At the PET-MAD-S 1.6 (machine-learned potential) level, Ni3Te4 (C2/m, No. 12) shows a V/N of 20.5 Å^3/atom.

At the GGA-PBEsol level, AgBGeO4 (I-4) shows a V/N of 11.8 Å^3/atom.

At the LDA level, CdHgTe5Zn3 (R3m, No. 160) shows a V/N of 30.1 Å^3/atom.

According to GGA-PBEsol, CaCs2Cu2S4 (C2/m, No. 12) has a V/N of 24.5 Å^3/atom.

According to LDA, Ni5AlSe2 (I4/mmm) has a V/N of 13.6 Å^3/atom.

At the GGA-PBEsol level, GeMn4V3 (R-3m, No. 166) shows a V/N of 11.5 Å^3/atom.

At the LDA level, BaIrPtO6 (P312) (+0.5% biaxial strain in the (0001) plane) (remark: doubtful) shows a V/N of 14.5 Å^3/atom.

At the PET-MAD-S 1.6 (machine-learned potential) level, Al3AsInSb3 (P3m1, No. 156) (+1% (11-20) biaxial strain) shows a V/N of 29.4 Å^3/atom.

At the r2SCAN+D3(BJ) level, C8H12Se4 (P-1, No. 2) shows a V/N of 12.1 Å^3/atom.

According to PET-OMat-S (machine-learned potential), HfZr2VN4 (Cm) (+1.5% uniaxial strain along [100]) has a V/N of 11.3 Å^3/atom.

According to r²SCAN, GeHfO10Zr3 (R3m, No. 160) has a V/N of 10.5 Å^3/atom.

In experiments on C13H9NSe (P212121), the volume is 10.91 Å³/atom (163 K, diffraction). At the r2SCAN+D3(BJ) level, C13H9NSe (P212121, No. 19) shows a V/N of 10.5 Å^3/atom.

In the lab, V2C (Pbcn) shows a volume of 10.99 Å³/atom (diffraction). At the SevenNet-l3i5 (machine-learned potential) level, vanadium hemicarbide (Pnma, No. 62) shows a V/N of 11.0 Å^3/atom.

In experiments on OsO4 (C2), the volume is 16.43 Å³/atom (diffraction). According to HSE06+D3, OsO4 (I-42m) has a V/N of 17.7 Å^3/atom.

At the r²SCAN level, AlAsPSb (Cm, No. 8) shows a V/N of 24.9 Å^3/atom.

According to rVV10, C24H10F24N10Ir2 (P-1, No. 2) has a V/N of 12.1 Å^3/atom.

According to rev-vdW-DF2, 1T-hafnium(IV) selenide (P-3m1, No. 164) (under uniaxial strain of -1.5% in the [0001] direction) has a V/N of 24.5 Å^3/atom.

At the GGA-PBEsol level, CuF6Sr (R-3m, No. 166) shows a V/N of 12.3 Å^3/atom.

According to PET-OMat-S (machine-learned potential), BaBrI2K (P4/mmm, No. 123) (at 1.5 GPa) has a V/N of 52.5 Å^3/atom.

At the r²SCAN level, Ag2AsK2PRb2 (P1, No. 1) shows a V/N of 30.5 Å^3/atom.

At the r2SCAN+D4 level, C12Cl8N4Se2 (C2/m, No. 12) shows a V/N of 17.4 Å^3/atom.

According to GGA-PBEsol, PS2Sc (C2/c, No. 15) has a V/N of 19.0 Å^3/atom.

At the HSE level, Ge4Pd3Sr2Zn (P-4m2, No. 115) (under uniaxial strain of +0.5% in the [001] direction) shows a V/N of 19.9 Å^3/atom.

As measured, C20H12N4S4 (C2/c) has a volume of 11.37 Å³/atom (293 K, diffraction). According to rVV10, C20H12N4S4 (C2/c) (remark: doubtful: the cell isn't fully relaxed) has a V/N of 10.9 Å^3/atom.

According to MACE-MPA-0 (machine-learned potential), PbTe5Zn4 (I4/mmm, No. 139) has a V/N of 27.0 Å^3/atom.

According to PET-OMat-S (machine-learned potential), Ce2Cu2Cd (Immm) has a V/N of 21.7 Å^3/atom.

According to PET-OMAD-S (machine-learned potential), Ag2Cu3Al5 (Cm) (-2.4% biaxial strain in the (100) plane) has a V/N of 14.6 Å^3/atom.

According to MACE-MPA-0 (machine-learned potential), AlLiO6Pb2 (R3, No. 146) has a V/N of 12.1 Å^3/atom.

According to r²SCAN, Hg3Zn2STe4 (R3m) has a V/N of 30.8 Å^3/atom.

According to rev-vdW-DF2, AgTe2O5 (C2/c) (-1.6% biaxial strain in the (001) plane) has a V/N of 14.8 Å^3/atom.

At the r2SCAN+rVV10 level, MoSe3Te3W2 (P3m1, No. 156) (at 4 GPa) shows a V/N of 21.6 Å^3/atom.

At the PET-OMat-S (machine-learned potential) level, Ag5Zn3 (Amm2) shows a V/N of 16.7 Å^3/atom.